In3AlP3As (space group Pm), neutral P-on-As antisite, 32-atom cell, from the pure elements / PBE+D3(BJ) (remark: doubtful: it includes the strain energy of another functional's geometry) / formation energy -0.03 eV
ZnSnBi2(11-20) surface (space group No. 160), 9.2 Å thick film / DFT-PBEsol / work function 4.23 eV
gallium nitride (GaN), (110) surface slab, ~8 Å thick, outermost Ga replaced by B / DFT (LDA) / mean distance to the nearest neighbour 1.699 Å / height between the outermost atoms 5.583 Å / distance from a replaced site to the nearest atom of the rest of the film 1.473 Å
CuGaAsCl (space group Cc), (010) surface, 7.9 Å film / PET-OMAD-S (machine-learned potential) / surface energy 0.20 J/m2
Sn2Pt2Se5S3, nanosheet / DFT-PBE (remark: doubtful) / electron affinity 4.66 eV
HfZr, (11-20) surface slab, ~8 Å thick, outermost Hf replaced by Ga / DFT (LDA) / work function 3.78 eV
Al3As2Sb (space group No. 119), point defect V_As⁰, 30-atom simulation cell, with respect to the elemental phases / DFT-PBEsol / formation energy 3.84 eV
CsLuS2 (space group No. 166) / DFT-PBE / theoretical band gap 2.10 eV
AgPb(110) surface (space group No. 221), 15.5 Å thick film / revPBE / density of states within about 0.2 eV of the Fermi level 0.461 states/eV per atom
YSc2InN4 (space group I-4m2), (100) surface, 4.6 Å film / PET-OMAD-S (machine-learned potential) / surface energy 0.98 J/m2
NbWGe2Si2(100) surface (space group No. 12), 12.2 Å thick film / DFT-PBEsol / surface energy 1.96 J/m2
β-Mn2V2O7 (space group C2/m) / PBE+U (remark: not the ground state) / largest spin moment on one atom 4.575 μB [observed: Mn2V2O7 (alpha, triclinic, P-1): ordered moment = 5.19 μB (single crystal, for Mn, 4 K, single-crystal neutron diffraction refinement)]
beta-lead(II) oxide (space group No. 57), nanosheet, 2 layers thick / rVV10 (remark: doubtful: the k-points may have missed a band edge, or a crossing of bands) / electron affinity 2.63 eV
InGa2AlSb4 (space group R3m), (11-20) surface, 11.0 Å film / DFT-PBE (remark: doubtful: it includes the strain energy of another functional's geometry) / surface energy 0.41 J/m2
In3Al2As2Sb3 (space group R3m), (11-20) surface, 6.7 Å film / DFT-PBE / electron affinity 4.51 eV
PbSb2O6-type calcium metaantimonate (space group No. 162) / HSE06@PBE / theoretical band gap 4.76 eV [observed: band gap = 3.6 eV (layered structure)]